r2SCAN+rVV10 run on KYS2 [R-3m] finished: atomic volume = 25 Å^3/atom; vs expt.: volume 25.54 Å³/atom (293 K, diffraction)
r²SCAN run on BaCa(O2)2 [P4/mmm] finished: atomic volume = 15 Å^3/atom
r²SCAN run on DyCuIn [F-43m] finished: atomic volume = 23 Å^3/atom
r2SCAN+rVV10 run on m-GaTe finished: atomic volume = 30 Å^3/atom; vs expt.: volume 29.94 Å³/atom (diffraction)
r2SCAN+rVV10 run on brannerite-type CdV2O6 [C2/m] finished: atomic volume = 12 Å^3/atom; vs expt.: volume 12.01 Å³/atom (diffraction)
r2SCAN+rVV10 run on Mg24Zn7MoTe32 [P-42m] finished: atomic volume = 32 Å^3/atom
PBEsol run on Y3In [P63/mmc] finished: atomic volume = 27 Å^3/atom
r2SCAN+U run on Ba7Cu24CoO32 [Fmm2] finished: atomic volume = 15 Å^3/atom
r2SCAN+rVV10 run on Li2CdSiTe4 [I-4] finished: atomic volume = 31 Å^3/atom
r²SCAN run on NpNi4As2 [P42/mnm] finished: atomic volume = 14 Å^3/atom
r2SCAN+rVV10 run on Ba2GaGe [Amm2] finished: atomic volume = 34 Å^3/atom
r2SCAN+rVV10 run on LaMg7 [Immm] finished: atomic volume = 25 Å^3/atom